Simulation summary

[r2SCAN+rVV10] GdOCl (Pmmn): theoretical electronic band gap = 4.7 eV
[evGW0] Ga₂CdO₄ spinel: theoretical electronic band gap = 4.1 eV [experiment: band gap = 3.5 eV (powder, diffuse reflectance)]
[PBEsol] tetragonal TcCsO₄: theoretical electronic band gap = 3.7 eV
[HSE06] TlPO4 (Cmcm): theoretical electronic band gap = 2.6 eV
[HSE06] K2Be3S4 (P-4m2): theoretical electronic band gap = 3.4 eV
[r2SCAN+rVV10] Cs3BiCl6 (P21/c): theoretical electronic band gap = 4.5 eV
[r²SCAN] GaNaO₂ (R-3m): theoretical electronic band gap = 4.0 eV
[HSE06] Hg₃PCl₃ (R-3m): theoretical electronic band gap = 2.7 eV